Formula, Symmetry, Method, Remark, Calculated band gap [eV], observed
Sr2Si5N8, Pmn21, GW (G₀W₀@r2SCAN), -, 5.07, "optical gap 4.68 eV (at an unstated temperature, by diffuse reflection, on a powder)"
Ni5Si3, "P63/mcm, no. 193", r2SCAN, -, 0.00, -
BaCoTaO5, C2/c, HSE06, -, 2.72, -
KMnHP3O10, "C2/c, no. 15", HSE06, -, 2.63, -
CsP7, "Pbcm, no. 57", HSE06, -, 1.90, -
Rb2NaAlCl6, Fm-3m, HSE06, -, 5.71, -
LiAlSi2O6·H2O, "P1, no. 1", GW (G₀W₀@r2SCAN), -, 8.80, -
KCdFeCl5, "C2/c, no. 15", HSE06, -, 3.57, -
BaCuCm2O5, "P4/mbm, no. 127", HSE06, -, 3.37, -
C10H18N4O4S3, P-1, r2SCAN+rVV10, -, 3.99, -
Dy4CoCd, "F-43m, no. 216", r2SCAN, 4f levels left out, 0.00, -
C4H7N3O5S, "Cc, no. 9", HSE06, -, 4.80, -
La2AgZn3In4, "P-4m2, no. 115", r2SCAN, -, 0.00, -
Li2Ga2GeS6, "Fdd2, no. 43", r2SCAN, -, 3.01, "band gap 3.72 eV (orthorhombic, 80 K)"
BaZnCm2O5, I4/mcm, HSE06, -, 4.48, -
SrCu2SiP, "I4mm, no. 107", r2SCAN, -, 0.00, -